PBE+rVV10L gives a free-standing 2D crystal of alpha-TiNI (1 layer) (remark: doubtful: the k-mesh, or the interpolation on it, may be too coarse) a WF of 5.29 eV.
DFT-PBEsol predicts that orthorhombic W2GeSi3 (Cmmm) has a DOS within ~0.4 eV of EF of 0.162 states/eV per atom.
DFT (LDA) predicts that rhombohedral FeBi2ScO6 (R3) has a largest atomic spin magnetic moment of 4.079 Bohr magnetons.
DFT (r2SCAN) predicts that a monoclinic Co4SiGe3(010) slab (Cm) (5.5 Å film) (remark: doubtful: it includes the strain energy of another functional's geometry) has a surface formation energy of 1.85 J/m2.
DFT-PBEsol gives substitutional Pb on the Ga site in hexagonal Ga2Th (P6/mmm) (under -0.75% of biaxial strain in the (0001) plane, 1 in 16) (remark: doubtful) a DOS within ~0.4 eV of EF of 0.495 states/eV per atom.
MACE-MPA-0+D3(BJ) (machine-learned potential) gives Al2CTe (R3m) an average volume per atom of 18.2 Å^3/atom.
DFT-PBEsol gives the (11-20) surface of K4HgP2 (R-3m) (11.2 Å film) a surface formation energy of 0.30 J/m2.
DFT-PBEsol predicts that orthorhombic PdPt3Co4 (Pmmm) has a bulk modulus B0 of 243 GPa.
DFT-PBEsol gives Mg2AsCl (P3m1) (under -1.2% of biaxial strain in the (0001) plane (on the ordered crystal's own axes)) a computed widest band gap in the vicinity of the Fermi level of 1.068 eV and a computed gap between the highest occupied and lowest unoccupied levels of 1.068 eV.
DFT-PBE predicts that alpha-Ga2O3 (R-3c) has a computed widest band gap in the vicinity of the Fermi level of 2.738 eV and a computed gap between the highest occupied and lowest unoccupied levels of 2.738 eV. Experimentally, it has a band gap of 5.1 eV (α, corundum).
DFT (LDA) predicts that a free-standing 2D crystal of rhombohedral Bi2MnSe2Te2 (R-3m) (2 layers) has a largest atomic spin magnetic moment of 4.174 Bohr magnetons.
PBE+D3(BJ) predicts that a neutral In vacancy (site 2 of 2) in rhombohedral InSe (under -0.5% of biaxial strain in the (0001) plane, 28-atom cell) has a computed widest band gap in the vicinity of the Fermi level of 0.786 eV and a computed gap between the highest occupied and lowest unoccupied levels of 0.000 eV. Experimentally, undoped InSe (rhombohedral, R3m) has a band gap of 1.32 eV (indirect).
DFT (r2SCAN) gives a sheet of Bi5SbTe2Se7 a ΔE_mix vs. isostructural 2D Bi5SbTe9 and 2D Bi5SbSe9 of 27.38 meV atom⁻¹.
HSE03 predicts that a rhombohedral Pb2SeTe(11-20) slab (R-3m) (4.4 Å film) has an E_vac − E_CBM of 3.27 eV.
DFT (LDA) gives cubic Al3BN4 (P-43m) a formation energy of -1.46 eV per atom.
r2SCAN+D3(BJ) predicts that a neutral B vacancy in wurtzite BAs (36-atom cell) (remark: doubtful) has a net magnetic moment of the simulation cell (spin only) of 1.065 Bohr magnetons.
HSE06@PBE gives a 2H-ZnSe(10-10) slab (3.5 Å film) a computed minimum direct energy gap of 3.327 eV. In the lab, bulk ZnSe (wurtzite, P63mc) shows a band gap of 2.8 eV (300 K, direct).
DFT (r2SCAN) gives B1 AlN a computed band gap of 5.23 eV. In the lab, AlN (P63mc) shows a band gap of 6.19 eV (7 K).
DFT-PBEsol gives substitutional As on the Ge site (site 1 of 3) in orthorhombic BaGe5 (Imma) (5% As) a lattice constant a of 4.904 angstrom, a unit-cell parameter b of 8.246 angstrom, a c of 13.55 angstrom, an average distance from the impurity site to the 4 nearest atoms of 2.653 angstrom and a relative change in volume per atom of 0.461 %.
SevenNet-l3i5 (machine-learned potential) gives monoclinic Ga4TeSeS2 (Pm) an average volume per atom of 27.0 Å^3/atom.
DFT (r2SCAN) gives orthorhombic WNbV2O8 (Imm2) a net spin moment of 0.41 μB/atom.
PBE+D3 predicts that a wurtzite GaSb(11-20) slab (8.5 Å film) (remark: doubtful: it includes the strain energy of another functional's geometry) has a surface formation energy of 0.54 J/m2.
DFT (r2SCAN) predicts that orthorhombic CoBa2O4 (Pnma) (remark: not the ground state) has a lattice constant a of 7.632 angstrom, a unit-cell parameter b of 5.874 angstrom and a c of 10.48 angstrom. In the lab, it shows a = 7.65, b = 5.85, c = 10.337 Å (diffraction, on the paper's own axes).
DFT-PBEsol predicts that rhombohedral Al3Ga2As3Sb2 (R3m) has a computed band gap of 0.00 eV.